DFT results

lonsdaleite (C) [P63/mmc], biaxial ε_∥ = +0.8%, (0001) plane
functional: PBE
electron effective mass m*: 0.39 m₀
measured: unstrained C (diamond, Fd-3m): electron mass = 0.386 m_e (single crystal, conductivity, time-resolved cyclotron resonance)

orthorhombic CdInGaO4 [Imma]
functional: PBE
electron effective mass m*: 0.16 m₀

monoclinic Sc4AlN5 [C2/m]
functional: PBE
remark: doubtful: the gap is so narrow that the bands may be inverted
electron effective mass m*: 0.26 m₀

Sc2GeSb2Se7 [P-3m1]
functional: PBEsol
electron effective mass m*: 0.27 m₀

monoclinic In4P3As [Cm], biaxial ε_∥ = +1.5%, (001) plane
functional: rSCAN
electron effective mass m*: 0.05 m₀

orthorhombic Ta2O5 [Pmmn]
functional: PBE
electron effective mass m*: 0.43 m₀

defect chalcopyrite CdGa2Se4, biaxial ε_∥ = -0.75%, (110) plane
functional: PBE+D3
electron effective mass m*: 0.14 m₀
measured: unstrained CdGa2Se4 (I-4): electron mass = 0.14 m_e (single crystal, 13 K, analysis of measured exciton spectra)

CdPtF6 [R-3m]
functional: PBEsol
electron effective mass m*: 1.24 m₀

orthorhombic MgCd4Te5 [Imm2]
functional: PBE
electron effective mass m*: 0.08 m₀

tetragonal LaLuAl2O6 [P4/mmm]
functional: PBE
electron effective mass m*: 0.54 m₀

trigonal SnSiC2 [P3m1], -3% strain applied along the [1-100] axis
functional: PBEsol
electron effective mass m*: 0.39 m₀

tetragonal LaCuOS [P4/nmm]
functional: PBEsol
electron effective mass m*: 0.61 m₀